Benchmark for K4P4O8N4H4·4H2O (P21/c)

Volume. Calculations give 11.7 Å³/atom with r²SCAN. Experiment gives 11.87 Å³/atom (diffraction).